{"compound": "tetragonal Th3NpO4Se4", "space_group": "No. 107", "method": "DFT-PBEsol", "net magnetic moment [μB/atom]": 0.25}
{"compound": "trigonal KNiIrCl6", "space_group": "No. 149", "system": "neutral interstitial Cl, 27-site supercell", "method": "PBEsol+DMFT", "largest lasting moment of a d shell in the paramagnet [μB]": 1.878, "largest instantaneous moment of a d shell [μB]": 1.912}
{"compound": "hexagonal V5P3N", "space_group": "No. 193", "system": "neutral O at an interstitial site, 36-site supercell", "method": "BEEF-vdW", "density of states within about 0.4 eV of the Fermi level [states/eV per atom]": 0.838}
{"compound": "monoclinic Ga4AlIn3As4Sb4", "space_group": "No. 8", "method": "DFT (r2SCAN)", "formation energy [eV/atom]": -0.11}
{"compound": "Sr7PbO8", "space_group": "Fm-3m", "method": "rev-vdW-DF2", "formation energy [eV/atom]": -2.77}
{"compound": "monoclinic KGaCr2O8", "space_group": "No. 12", "system": "neutral interstitial K, 36-atom supercell, elemental reference states", "method": "r2SCAN+rVV10", "remark": "doubtful: it includes the strain energy of another functional's geometry", "formation energy [eV]": -2.33}
{"compound": "tetragonal Ru2NiCu", "space_group": "No. 123", "system": "(110) surface, 7.2-Å-thick slab", "method": "SevenNet-l3i5 (machine-learned potential)", "surface energy [J/m2]": 2.20}
{"compound": "Ba2PdSn3", "space_group": "Fmmm", "system": "neutral Pd vacancy, 24-atom cell, from the pure elements", "method": "DFT (r2SCAN)", "formation energy [eV]": 1.31}
{"compound": "AlB2-type HfB2", "space_group": "No. 191", "system": "substitutional Ir impurity at the Hf site, 1/8 substitution", "method": "DFT-PBEsol", "substitution energy [eV]": 5.13}
{"compound": "tetragonal Mg5AgIn4", "space_group": "No. 123", "method": "PET-OMat-S (machine-learned potential)", "bulk modulus [GPa]": 45}
{"compound": "tetragonal Ba2SrHf2O7", "space_group": "No. 139", "system": "substitutional La impurity at the Ba site, 1/4 substitution", "method": "DFT (r2SCAN)", "lattice constant a [Å]": 4.131, "lattice constant c [Å]": 21.48, "mean distance from the doped site to its 9 nearest neighbours [Å]": 2.813, "change in volume per atom [%]": -1.640}
{"compound": "Sn2Ge3SeTe4", "space_group": "Cm", "system": "neutral Te vacancy (site 1 of 4), 30-atom cell, from the pure elements", "method": "r2SCAN+rVV10", "formation energy [eV]": 2.76}
{"compound": "trigonal Sr3Ga3Si2SbO14", "space_group": "No. 150", "method": "N12", "mean electronic relative permittivity": 3.128, "long-wavelength refractive index (mean over directions)": 1.768}
{"compound": "monoclinic Ge2OF4", "space_group": "No. 9", "system": "neutral F vacancy (site 4 of 4), 28-site supercell", "method": "hybrid DFT (HSE06)", "remark": "doubtful: the result may have an error that comes from the set-up or the analysis", "largest spin moment on one atom [μB]": 0.136}
{"compound": "Ru7B3", "space_group": "P63mc", "system": "N substituting for B, 1 in 12", "method": "DFT (r2SCAN)", "lattice constant a [Å]": 7.459, "lattice constant c [Å]": 4.710, "mean distance from the doped site to its 6 nearest neighbours [Å]": 2.114, "change in volume per atom [%]": 0.112}
{"compound": "orthorhombic Li3TaO4", "space_group": "No. 31", "method": "DFT (r2SCAN)", "volume [Å³/atom]": 11.1, "experimental value": "Li3TaO4 (C2/c): volume = 9.43 Å³/atom (293 K, diffraction)"}